Q: What does HSE06@PBE give for the (001) face of indium(I) iodide (InI) (No. 63) (film thickness 4.7 Å)?
A: The calculated E_g is 2.58 eV.

Experimentally, bulk GaP (phase not stated) has a band gap of 2.26 eV (indirect, approximate).
Task: estimate the DFT-LDA result for the (0001) surface of GaP (R-3m) (12.6 Å film).
Answer: calculated E_g 0.00 eV

In experiments on bulk Si3N4 (cubic spinel, Fd-3m), the band gap is 4.8 eV (powder, soft X-ray absorption and emission spectroscopy).
Task: estimate the GGA-PBEsol result for the (0001) face of beta-silicon nitride (No. 176) (film thickness 7.3 Å).
Answer: calculated E_g 1.83 eV

Q: What does r²SCAN give for CSi₅ (No. 12)?
A: The calculated E_g is 0.00 eV.

Task: estimate the GGA-PBEsol result for a (010) film of Ba2AlSb (about 10 Å thick (on the ordered crystal's own axes), with P for the outermost Sb).
Answer: calculated E_g 0.00 eV

In the lab, bulk MoO3 (Pnma) shows an optical gap of 3.05 eV (direct edge, optical spectra).
Q: What does HSE06@PBE give for a 2D form of molybdic oxide-II (2-layer-thick film)?
A: The calculated E_g is 3.28 eV.

Q: What does GGA-PBE give for the (010) face of sodium cuprate(III) (NaCuO₂) (No. 12) (film thickness 4.2 Å) (remark: doubtful: the gap is so narrow that the bands may be crossed or inverted)?
A: The calculated E_g is 0.05 eV.

Q: What does rev-vdW-DF2 give for a 2D form of PtPdSe₂S₂ (No. 7) (1 monolayer)?
A: The calculated E_g is 0.90 eV.

As measured, TiO2 (phase not stated) has a band gap of 3.03 eV (300 K).
Q: What does GGA-PBE give for titania (TiO₂) (No. 62)?
A: The calculated E_g is 2.97 eV.

Task: estimate the GGA-PBEsol result for Co₄GeSi₃ (No. 38).
Answer: calculated E_g 0.00 eV

Q: What does DFT-LDA give for Ge₂CO₂ (No. 119)?
A: The calculated E_g is 1.33 eV.

Experimentally, bulk GaN (zincblende, F-43m) has a band gap of 3.3 eV (0 K, direct).
Q: What does PBE0@PBE give for the (110) face of β-gallium(III) nitride (film thickness 11.3 Å)?
A: The calculated E_g is 3.26 eV.

Experimentally, AgGaTe2 (I-42d) has a band gap of 1.35 eV (chalcopyrite).
Task: estimate the DFT-LDA result for AgGaTe2 (I-42d).
Answer: calculated E_g 0.16 eV

Q: What does HSE06@PBE give for a 2D form of Bi₂Sb₂S₃Te₃ (No. 8) (2-layer-thick film)?
A: The calculated E_g is 0.79 eV.

Measurements on bulk SnSe2 (CdI2 type, P-3m1) find a band gap of 0.97 eV (single crystal, 300 K, indirect, forbidden transitions, optical absorption edge).
Task: estimate the HSEsol result for a 2D form of CdI2-type tin(IV) selenide (1 monolayer).
Answer: calculated E_g 1.37 eV

Task: estimate the GGA-PBE result for β1-Cu₃Al.
Answer: calculated E_g 0.00 eV